1. WMoS2Se2 [P-6m2], -0.5% biaxial strain in the (0001) plane: r2SCAN+D3(BJ) theoretical bandgap energy 0.67 eV [lab value: WMoS2Se2 (alloy, P63/mmc): optical gap = 1.74 eV (nanostructure, UV-Vis absorbance)]
2. Ta3Nb2VN6 [P-6], -0.5% uniaxial strain along [0001]: PBEsol theoretical bandgap energy 0.00 eV
3. Sc2GaN3 [P-3m1], -2.25% biaxial strain in the (0001) plane: GW (G0W0@PBE) theoretical bandgap energy 1.78 eV
4. Ag2CuAl9 [P4/mmm]: r2SCAN+D3(BJ) theoretical bandgap energy 0.00 eV
5. Ta5NbN6 [Cm], +2% uniaxial strain along [100]: r2SCAN theoretical bandgap energy 0.00 eV
6. CdZn3S2Se2 [Cmm2]: HSE06 theoretical bandgap energy 2.26 eV
7. Zn4Te3S [P-43m], -2.4% biaxial strain in the (001) plane: HSE06@PBE theoretical bandgap energy 1.84 eV
8. W2MoSi6 [C222], -0.5% uniaxial strain along [001]: PBE theoretical bandgap energy 0.00 eV